First-principles data

| compound | symmetry | case | theory | modulus of elasticity in shear [GPa] | Young's modulus [GPa] | experimental value |
|---|---|---|---|---|---|---|
| monoclinic Zr₅N₂ | C2/c | - | r2SCAN | 74 | 192 | - |
| tetragonal Fe₅Ir₃ | P4/mmm | - | r2SCAN | 82 | 219 | - |
| Ta₂AlC MAX phase | - | - | r2SCAN | 129 | 321 | shear modulus 121 GPa (polycrystal, experiment), Young's modulus 292 GPa (polycrystal, experiment) |
| monoclinic InGaTe₃ | Cc | - | r2SCAN | 14 | 36 | - |
| rhombohedral MgZrO₃ | R3̄ | - | r2SCAN | 77 | 198 | - |
| monoclinic KY(CO₃)₂ | C2/c | - | r2SCAN | 27 | 70 | - |
| tetragonal AgCuInGaTe₄ | I4̄ | - | r2SCAN | 20 | 52 | - |
| tetragonal Rh₃Pt | I4/mmm | - | r2SCAN | 143 | 366 | - |
| tetragonal Li₂CaZn₄ | I4/mmm | - | r2SCAN | 21 | 54 | - |
| beta-ZnC₂O₄ | - | - | r²SCAN+rVV10 | 40 | 98 | - |
| CoNi3Si4 | Pm | - | r2SCAN | 92 | 237 | - |
| tetragonal AlTiN₂ | P4/mmm | - | r2SCAN | 203 | 490 | Ti0.5Al0.5N (alloy): Young's modulus 450 GPa (film, approximate, sputtered coating, residual stress -1.5 GPa) |
| KOs2O6 | P-1 | - | r2SCAN | 60 | 150 | - |
| tetragonal CuBe₂GaS₄ | I4̄2m | - | r2SCAN | 52 | 131 | - |
| Ba3Sn2S7 | P21/c | - | r²SCAN+rVV10 | 16 | 41 | - |
| monoclinic ScO₂ | C2/m | - | r2SCAN | 95 | 244 | - |
| monoclinic V₅C₂ | C2/c | - | r2SCAN | 127 | 329 | - |
| trigonal Ti₂Ni₃Zn | P3̄m1 | - | r2SCAN | 58 | 155 | - |
| MgTi4N5 | Immm | - | r2SCAN | 201 | 482 | - |
| orthorhombic Hf₃AlC | Cmcm | - | r2SCAN | 109 | 264 | - |
| hexagonal Sc₅Ge₃ | P6₃/mcm | - | r2SCAN | 73 | 172 | - |
| La3Ga2Al9 | Immm | - | r2SCAN | 48 | 118 | - |
| monoclinic LaMoN₃ | C2/c | - | r2SCAN | 38 | 100 | - |
| tetragonal Mn₃Co₄Ga | I4/mmm | - | r2SCAN | 116 | 290 | - |
| hexagonal Hf₅GaSn₃ | P6₃/mcm | - | r2SCAN | 78 | 194 | - |
| monoclinic Y₂GaGe₆ | C2/m | non-spin-polarized | r2SCAN | 33.1 | 87.2 | - |
| rhombohedral YBiTe₃ | R3m | - | r²SCAN+D4 | 18 | 44 | - |
| monoclinic Zr₅VC₃ | C2/m | - | r2SCAN | 87 | 222 | - |
| trigonal Ba₂CaO₃ | P3̄m1 | - | r2SCAN | 42 | 108 | - |
| orthorhombic La₂NiGaSi₂ | Imm2 | - | r2SCAN | 50 | 127 | - |
| orthorhombic RbOCN | Ima2 | - | r2SCAN | 11 | 29 | - |
| monoclinic Sc₄Cu₂In₅ | P2/m | - | r2SCAN | 44 | 112 | - |